C26H12F6N2S4 (P-1): theory against experiment

Volume
- experiment: 11.30 Å³/atom (296 K, diffraction)
- calculated, rVV10: 11.04 Å³/atom